crystal & space group & system & functional & remark & result & experiment \\
\hline
SrGeO$_3$ & P$\bar{1}$, no. 2 & - & r2SCAN & - & K$_0$ 72 GPa & SrGeO3 (Pm-3m): bulk modulus = 194 GPa (powder X-ray diffraction in a diamond anvil cell) \\
Cu$_7$S$_3$Cl$_4$(001) slab & I$\bar{4}$m2, no. 119 & - & r2SCAN & - & work function Φ 6.25 eV & - \\
Ca$_3$NdTbTe$_3$Se$_2$ & R3m, no. 160 & - & r2SCAN & - & formation enthalpy -1.95 eV/atom & - \\
Nb$_6$SnTe & Pm$\bar{3}$, no. 200 & - & r2SCAN+rVV10 & - & volume 18.3 Å3/atom & - \\
TiTe$_3$(10$\bar{1}$) slab & P2$_1$/m, no. 11 & - & r2SCAN+rVV10 & - & surface energy σ 0.25 J m⁻² & - \\
ordered CsGe$_{0.5}$Si$_{0.5}$(112) slab & I$\bar{4}$c2, no. 120 & - & r2SCAN & may be polar & surface energy σ 0.24 J m⁻² & - \\
KLi$_2$As & Pmmn, no. 59 & - & HSE06 & - & calculated bandgap energy 1.38 eV & - \\
RhPt & P2/m, no. 10 & - & PBEsol & - & G-modulus 105 GPa; Young's modulus E 282 GPa & - \\
Mg$_4$YNaSe$_6$ & P$\bar{3}$m1, #164 & temperature: 300, mass of: Na, mass: 39.1 & Boltzmann equation in PET-MAD, on a structure that the potential relaxed and DFT didn't, with Na's mass set to 39.1 & - & coherence fraction κ$_C$/κ$_L$ at room temperature (MLIP, BTE, one element's mass changed) 2.00 %; relative contribution of four-phonon processes to the scattering of heat-carrying modes at room temperature, from the Boltzmann transport equation with a machine-learned potential and one element's atomic mass modified 16.0 %; mean free path Λ$_{50}$ at which the normalized cumulative κ$_{lat}$ reaches 0.5 (BTE with an ML potential, one element's mass modified, T = 300 K) 28.6 nm; κ$_L$ along a at room temperature (MLIP + BTE, one element's mass changed) 7.48 W/m·K; κ$_L$ along b at room temperature (BTE, MLIP, one element's mass modified) 7.48 W/m·K; c-axis lattice thermal conductivity κ$_l$ at room temperature from Boltzmann transport with a machine-learning force field (MLFF) and a modified mass for one atomic species 2.45 W/m·K & - \\
Si$_4$TeS$_2$ & Pmn2$_1$, no. 31 & temperature: 300 & r2SCAN+rVV10 & - & largest principal value of the r2SCAN BTE lattice thermal conductivity tensor at room temperature 17.61 W/m·K; isotope-pure κ$_{ph}$ at room temperature, averaged over directions (BTE, r2SCAN) 8.98 W/m·K; four-phonon scattering fraction for heat-carrying modes at room temperature from the Boltzmann transport equation with r2SCAN 8.4 %; phonon mean-free-path at a normalised accumulated thermal conductivity of 0.5 at room temperature (Peierls–Boltzmann equation, r²SCAN) 25.6 nm; phononic thermal conductivity κ$_{ph}$ parallel to the crystallographic a axis at room temperature from the BTE at the r2SCAN level 7.05 W/m·K; b-axis lattice thermal conductivity at room temperature from the Boltzmann transport equation with r2SCAN 1.51 W/m·K & - \\
RbSr$_{10}$SnBi$_2$Sb$_7$ & Iba2, no. 45 & temperature: 300 & Boltzmann equation in PET-MAD, on a structure that the potential relaxed and DFT didn't & - & mean lattice thermal conductivity κ$_L$ at room temperature (BTE, machine learning potential) 0.38 W/m·K; lattice thermal conductivity along the most conductive direction at room temperature from the Boltzmann transport equation with a machine-learned potential 0.41 W/m·K; min. principal κ$_L$ (300 K, BTE, MLIP) 0.35 W/m·K; κ$_L$ anisotropy (max/min) at room temperature from the phonon BTE with an ML potential 1.19; orientation-averaged phonon thermal conductivity at room temperature excluding phonon-isotope scattering (BTE with MLIP force constants) 0.38 W/m·K; mode-averaged relative phonon linewidth ⟨Γ/ω⟩ (MLFF + BTE, 300 K) 3.81 % & - \\
perovskite LaScO$_3$ & - & - & r2SCAN & - & mass density 5.78 g/cc; decomposition energy (negative if stable) -63 meV per atom; crystal binding energy relative to isolated atoms 7.13 eV/atom & density = 5.786 g/cm³ (perovskite, from unit-cell volume) \\
Ag$_3$Au$_3$Ge$_{10}$P$_{12}$ & R3m, no. 160 & - & r2SCAN+rVV10 & - & mass density 6.14 g/cc; decomposition energy (negative if stable) 25 meV per atom; crystal binding energy relative to isolated atoms 3.78 eV/atom & - \\
In2BiTe & P4/mmm & (210) surface & r2SCAN+rVV10 & - & work function Φ 4.33 eV & - \\
Mn$_2$SnS$_4$ & Cmmm, no. 65 & - & HSE06 & - & calculated min. direct gap 1.95 eV; calculated SOC-corrected band gap 1.44 eV & - \\
AgBe2AlO4 & R-3m & - & HSE06 & - & calculated min. direct gap 4.02 eV & - \\
Pb$_2$LaMo$_3$O$_{12}$ & P$\bar{1}$, no. 2 & - & r2SCAN+U & the magnetic order is undecided & maximum local magnetic moment 0.46 μB; spontaneous magnetization 0.04 T; magnetic energy difference ΔE = E$_{other}$ − E$_{FM}$ (lowest-energy other order) 0.0 meV per magnetic atom & - \\
6H-GaAs & - & - & r2SCAN+rVV10 & - & mass density 5.34 g/cc; decomposition energy (negative if stable) -437 meV per atom; crystal binding energy relative to isolated atoms 3.48 eV/atom & GaAs (F-43m): cohesive energy = 3.26 eV per atom; GaAs (zincblende, F-43m): density = 5.317 g/cm³ \\
LiSrAsO$_4$(10$\bar{1}$0) slab & P6$_3$, no. 173 & - & r2SCAN & - & surface energy σ 0.90 J m⁻² & - \\
(SF$_3$)(BF$_4$) & Pnma, no. 62 & - & r2SCAN & - & formation enthalpy -2.35 eV/atom & (SF3)(BF4) (phase not stated): formation enthalpy = -2025 kJ/mol (298 K) \\
PbHgTi$_2$O$_6$ & R3, no. 146 & - & r2SCAN & - & mass density 8.33 g/cc; crystal binding energy relative to isolated atoms 5.24 eV/atom & - \\
TlCu$_3$S$_2$ & P$\bar{3}$m1, no. 164 & temperature: 900, carriers: holes, doping: 19 & r2SCAN & - & best-to-worst-axis S²σ ratio at 900 K from AMSET, at the hole concentration that maximises the best-axis S²σ 5.3; p-type zT_max at 900 K for an assumed κ$_{lat}$ 0.67; hole deformation potential 0.7 eV; high-frequency dielectric constant ε$_∞$ used in the AMSET calculation 7.4; zero-frequency dielectric constant ε(0) given to AMSET 14.8; ħω_po 9 meV & - \\
calcite LuBO$_3$ & - & - & PBEsol, quasi-harmonic to first order & - & α$_c$ (300 K, PBEsol) 12.6 ppm/°C & linear thermal expansion coefficient = 11.69 10⁻⁶/K (along c, 293 K, high-temperature powder XRD) \\
chalcopyrite MgSiN$_2$ & - & temperature: 300 & r2SCAN+rVV10 & - & c-axis phonon thermal conductivity κ$_{ph}$ at room temperature (Boltzmann transport equation, r²SCAN meta-GGA) 59.38 W/m·K & MgSiN2 (Pna21): thermal conductivity = 23 W/(m K) (ceramic, 300 K) \\